compound	space group	case	theory	computed energy gap [eV]	experiment
Cu5Ag3	#139	-	DFT-PBEsol	0.0	-
(11-20)-oriented ordered In0.5Ga0.5N surface	#166	t_film = 4.7 Å	DFT-r2SCAN	0.0	In0.5Ga0.5N (alloy, wurtzite, P63mc): band gap 1.75 eV (film, 295 K, optical absorption)
Ta4MoS10	#8	atomically thin sheet, 1-layer	PBE+D3(BJ)	0.0	-
hexagonal Gd2O3	-	-	HSE06+D3(BJ)	5.5	Gd2O3 (Ia-3): band gap 5.3 eV (approximate)